Al2TeO6 (#62) / DD-r2SCANH with spin-orbit coupling / calculated band gap 5.99 eV
VNbO5 (#85) / DD-r2SCANH with spin-orbit coupling / calculated band gap 3.87 eV
PbSr3O4 (#42) / HSE06 / calculated band gap 3.38 eV
Na2Ba3O4 (R-3m) / HSE06 / calculated band gap 3.82 eV
Ag5CrF8 (Pnnm) / HSE06 / calculated band gap 2.35 eV
Mn7CoLa3Ca4O24 (#146) / HSE06 / calculated band gap 2.30 eV
VZnLiO4 (#146) / r2SCAN / calculated band gap 3.73 eV
Pt4Br7F9 (#6) / rev-vdW-DF2 / calculated band gap 0.47 eV
ZnAl2P4H4 (I-4) / HSEsol / calculated band gap 2.95 eV
K3SbO3 (P213) / HSE06 / calculated band gap 4.48 eV
UPb2O5 (#15) / DD-r2SCANH with spin-orbit coupling / calculated band gap 3.30 eV
Al7Li2O2N6F (#119) / HSE06 / calculated band gap 4.91 eV
Y3C4I2 (#5) / rev-vdW-DF2 / calculated band gap 0.00 eV
Hf6ScN9 (#12) / r2SCAN / calculated band gap 0.31 eV
LuPb5KO12 (#12) / HSE06 / calculated band gap 1.87 eV
Ga2Te3 (#136) / HSE06 / calculated band gap 1.20 eV; vs experiment: Ga2Te3 (F-43m): band gap 1.1 eV (298 K)
RbPbBiTeO6 (Pmn21) / HSE06 / calculated band gap 2.73 eV
ZnSi3C2N2 (P-4m2) / G0W0 with spin-orbit coupling / calculated band gap 3.33 eV
Al2BeSiP4 (#121) / DD-r2SCANH / calculated band gap 2.23 eV
Pd3SrO4 (#223) / r2SCANh / calculated band gap 0.00 eV; vs experiment: band gap 0.22 eV (cubic NaPt3O4-type, ceramic, transport measurements)
MgAgAs-type BiNiPr / HSE06 (remark: 4f levels left out) / calculated band gap 0.42 eV
Ti4Pb6Rb6Si2O21 (#162) / DD-r2SCANH with spin-orbit coupling / calculated band gap 5.28 eV
W2As3S4 (#149) / G0W0 with spin-orbit coupling / calculated band gap 1.40 eV
W3ZrSr2Ba2O6N6 (#166) / HSE06 / calculated band gap 0.21 eV